Computed values

Within HISS, the (311) facet of InNi3 (#221) (6.7 Å slab) is found to have a computed bandgap energy of 0.00 eV. Experimentally, bulk InNi3 (P63/mmc) has a band gap of 0 eV (a metal, no gap). A 2D sheet of AsSn (#160) (layer number N = 1) was studied in rMS-RPBEl, where its computed bandgap energy equals 1.43 eV. Within HSE06, Pt2Si (#139) is found to have a computed bandgap energy of 0.00 eV. Within HSE06, Mg5Au3 (I4/mcm) is found to have a computed bandgap energy of 0.00 eV. Within HSE06, the (11-20) surface of Zr6AlO (R-3) (4.2 Å film) is found to have a computed bandgap energy of 0.00 eV. Cs4S3Se2Te (#1) was studied in rSCAN, where its computed bandgap energy equals 1.13 eV. Within LDA, a 2D sheet of MoSe8TiZr2 (#12) (layer number N = 1) is found to have a computed bandgap energy of 0.00 eV. Within HSE06, a (010)-cut slab of CNb2 (ca. 8 Å thick, outermost niobium exchanged for titanium) is found to have a computed bandgap energy of 0.00 eV. Within HSE06, the (11-20) facet of BaMnO6W (#149) (7.6 Å slab) is found to have a computed bandgap energy of 2.84 eV. Within HSE06, a 2D sheet of NiS2 (#14) (4 ML) is found to have a computed bandgap energy of 1.67 eV. In the lab, bulk NiS2 (cubic pyrite, Pa-3) shows a band gap of 0.3 eV (300 K, optical studies). The (110) facet of AlCu4 (#87) (12.2 Å slab) was studied in N12, where its computed bandgap energy equals 0.00 eV. Within HSE06, a 2D sheet of MoTe4Zr (#8) (2 ML) is found to have a computed bandgap energy of 0.00 eV. Br4I4La3Sc (#8) was studied in HSE06+D3(BJ), where its computed bandgap energy equals 0.00 eV. Within HSE06, the (110) facet of HfRuSc4 (#123) (9.0 Å slab) is found to have a computed bandgap energy of 0.00 eV. The (11-20) facet of BiN2Sc4Sn (#187) (6.6 Å slab) was studied in HSE06, where its computed bandgap energy equals 0.00 eV. Within LDA, the (010) surface of LiC2HO2 (P-1) (4.7 Å film) (remark: doubtful: the result may owe much to the strain of another method's geometry) is found to have a computed bandgap energy of 3.05 eV. Within HSEsol, a 2D sheet of IrNiSe4 (#12) (2 ML) is found to have a computed bandgap energy of 0.00 eV. P (#164) was studied in HSE06+D3(BJ), where its computed bandgap energy equals 0.00 eV. Experiment gives P (orthorhombic black phosphorus (A17), Cmce) a band gap of 0.35 eV. Within optB88-vdW, CNZr4 (#109) is found to have a computed bandgap energy of 0.00 eV. The (001) surface of BaIrAs2 (Cmcm) (11.3 Å film) was studied in PBEsol, where its computed bandgap energy equals 0.00 eV. Bi2In2Sb2Se9 (#12) was studied in HSE06+D3, where its computed bandgap energy equals 0.79 eV. A 2D sheet of Pt2S4Te2V (#12) (2 ML) was studied in HISS, where its computed bandgap energy equals 0.00 eV. A 2D sheet of CuF12V2 (#2) (2 ML) was studied in BEEF-vdW, where its computed bandgap energy equals 0.76 eV. A (110) film of Zr3AlN (about 10 Å thick, with Zn for the outermost Al) was studied in r2SCAN, where its computed bandgap energy equals 0.00 eV.